We ran PET-OMat-S (machine-learned potential) on PtSn4 [Ccce, orthorhombic] and found that its cell volume per atom is 24.8 A^3/atom. Measurements on it find a volume of 23.39 Å³/atom (diffraction).
When MoNbAl4 [P2, monoclinic] is calculated with r²SCAN+D3(BJ), the cell volume per atom is 15.7 A^3/atom.
When SnBr2 [Pnma, orthorhombic] is calculated with vdW-DF-C09, the cell volume per atom is 29.4 A^3/atom.
When m-Ni4B3 (under biaxial strain of -2% in the (100) plane) is calculated with vdW-DF-C09, the cell volume per atom is 8.2 A^3/atom. As measured, unstrained Ni4B3 (C2/c) has a volume of 8.52 Å³/atom (diffraction).
When Cd3ZnSe3Te [P3m1, trigonal] is calculated with DFT-r2SCAN, the cell volume per atom is 28.8 A^3/atom.
We ran PET-OMat-S (machine-learned potential) on EuCuP [P6_3/mmc, hexagonal] and found that its cell volume per atom is 19.5 A^3/atom.
When W2C [P-31m, trigonal] (under biaxial strain of -1.5% in the (0001) plane) is calculated with DFT-PBE, the cell volume per atom is 12.4 A^3/atom.
We ran PBE+D3(BJ) on HfSiTe [P4/nmm, tetragonal] and found that its cell volume per atom is 20.9 A^3/atom. In the lab, HfSiTe (P4/nmm) shows a volume of 21.84 Å³/atom (diffraction).
We ran SevenNet-0 (machine-learned potential) on MgHg3Zn4S8 [Pm] and found that its cell volume per atom is 23.0 A^3/atom.
When MnBN2 [P-6m2] is calculated with DFT (LDA), the cell volume per atom is 12.0 A^3/atom.
When Au2In [P6_3/mmc, hexagonal] is calculated with DFT-PBEsol, the cell volume per atom is 18.7 A^3/atom.
When delafossite ScCuO2 [R-3m, rhombohedral] is calculated with DFT-PBEsol, the cell volume per atom is 12.6 A^3/atom. When ScCuO2 (R-3m) is measured, the volume is 12.75 Å³/atom (diffraction).
We ran PET-OMat-S (machine-learned potential) on PtCo3Si4 [R3, rhombohedral] and found that its cell volume per atom is 11.8 A^3/atom.
We ran MACE-MPA-0 (machine-learned potential) on SrAl2PbO6 [P4/mmm, tetragonal] and found that its cell volume per atom is 11.3 A^3/atom.
When Mg4SSeTe2 [P3m1, trigonal] is calculated with MACE-MPA-0 (machine-learned potential), the cell volume per atom is 29.7 A^3/atom.
We ran optB88-vdW on AgIn [P4/mmm, tetragonal] (relaxed from P4/mmm) and found that its cell volume per atom is 21.5 A^3/atom.
When TaGaSi [P3_212, trigonal] is calculated with DFT-PBEsol, the cell volume per atom is 15.2 A^3/atom.
When Sr2ZrTiO6 [P4mm, tetragonal] is calculated with DFT-PBE, the cell volume per atom is 13.5 A^3/atom.
We ran DFT (LDA) on Hg5Se2Te3 [R-3m, rhombohedral] and found that its cell volume per atom is 24.8 A^3/atom.
We ran PET-MAD-S 1.6 (machine-learned potential) on HfNbN2 [Cm, monoclinic] (under biaxial strain of +2% in the (001) plane) and found that its cell volume per atom is 11.6 A^3/atom.
When InGa2N3 [P3m1, trigonal] (-1.2% [1-100] uniaxial strain) is calculated with GFN1-xTB (tight binding), the cell volume per atom is 14.2 A^3/atom.
When PtMg2 [Fm-3m, cubic] is calculated with DFT-PBEsol, the cell volume per atom is 20.0 A^3/atom.
We ran DFT-PBE on FeCo3 [P4/mmm, tetragonal] (under biaxial strain of -1% in the (100) plane) and found that its cell volume per atom is 11.1 A^3/atom.
When TiVC2 [R-3m, rhombohedral] (under biaxial strain of +1% in the (11-20) plane) is calculated with DFT-r2SCAN, the cell volume per atom is 9.6 A^3/atom.